Simulation summary

Formula & Space group & System & Functional & Calculated band gap [eV] & lab value \\
\hline
BeCu2GeSe4 & I-42m & - & HSE06 hybrid DFT & 0.74 & - \\
PbH2S2 & P-3m1 & - & HSE06 hybrid DFT & 1.93 & - \\
ordered AgIn0.5Ga0.5S2 & I-42m & - & HSE06 hybrid DFT & 1.58 & - \\
WReS4 & P-3m1 & - & HSEsol & 0.00 & - \\
Ge6Se5Te & C2/m & at 2 GPa & HSE06 hybrid DFT & 0.17 & - \\
C20H24N4O10 & P-1 & - & DFT-LDA & 1.48 & - \\
barium silicide (BaSi2) & P4332 & +1.2% biaxial strain in the (001) plane & HSE06 hybrid DFT & 0.35 & unstrained BaSi2 (phase not stated): band gap 1.3 eV (indirect, approximate) \\
NbW2Ge2Si4 & Fmm2 & -0.75% uniaxial strain along [010] & HSE06 hybrid DFT & 0.00 & - \\
C9H8BrNO & P-1 & - & HSE06+D3(BJ) & 3.95 & - \\
famatinite-type In3GaAs4 & I-42m & +3% uniaxial strain along [001] & CAM-B3LYP & 2.40 & unstrained In3GaAs4 (alloy, F-43m): band gap 0.57 eV (13 K, photoluminescence) \\
ordered PbSn0.5Si0.5As2 & I-4 & on the lattice of Pb2SnSiP4 & sX-LDA & 0.20 & - \\
SbS3 & Cmcm & - & HSE06+D3(BJ) & 0.00 & - \\
W2AuAl & I4/mmm & - & HSE06 hybrid DFT & 0.00 & - \\
MnPd2Pt9 & P4/mmm & on the lattice of MnCo2Pt9 & HSE06 hybrid DFT & 0.00 & - \\
Li2Ba2BiSb & Imma & -2% biaxial strain in the (001) plane & evGW@r2SCAN & 0.65 & - \\
ordered Mg0.25Cd0.75Se & P-4m2 & - & HSE06 hybrid DFT & 1.91 & - \\
L12 Fe3Pt & Pm-3m & +1% biaxial strain in the (111) plane, other dimensions held & DFT-LDA & 0.00 & - \\
B6As5Sb & Pm & -1% biaxial strain in the (100) plane & sX-LDA & 1.09 & - \\
Cu2ZnGeTe4 & I-42m & +3.38% shear strain between [001] and [100] & PBEsol+D3(BJ) & 0.00 & - \\
ordered GdNi4Sn0.5Ge0.5 & Immm & - & HSE06 hybrid DFT & 0.00 & - \\
TlGaSTe & P3m1 & +3% biaxial strain in the (0001) plane & vdW-DF3-opt1 & 0.00 & - \\
C12H8AgN5Se3 & C2 & - & HSEsol & 1.23 & - \\
In2GaAs3 & C2/m & -1% biaxial strain in the (001) plane & DFT (PBEsol) & 0.00 & - \\
Ag2GeSSe2 & Cmc21 & - & sX-LDA & 0.95 & - \\
LiAuCl2 & R-3m & - & GW (G0W0@r2SCAN) & 5.25 & - \\
CuMoF6 & R-3 & - & vdW-DF-C09 & 0.00 & - \\
MnFeGe2 & P4/mmm & -1.5% biaxial strain in the (100) plane & r2SCAN meta-GGA & 0.00 & - \\
UAgSn & P63/mmc & - & HSE06 hybrid DFT & 0.00 & - \\
ordered CaNbSn0.5Ge0.5 & Cmcm & +1% uniaxial strain along [010] & r2SCAN meta-GGA & 0.00 & - \\
C8H6I4 & P-1 & - & HSE06+D3(BJ) & 3.42 & - \\
Fe2Ga3 & P-3m1 & - & DFT-LDA & 0.00 & - \\
caesium lead triiodide (CsPbI3) & Cmcm & - & HSE06 hybrid DFT & 3.14 & - \\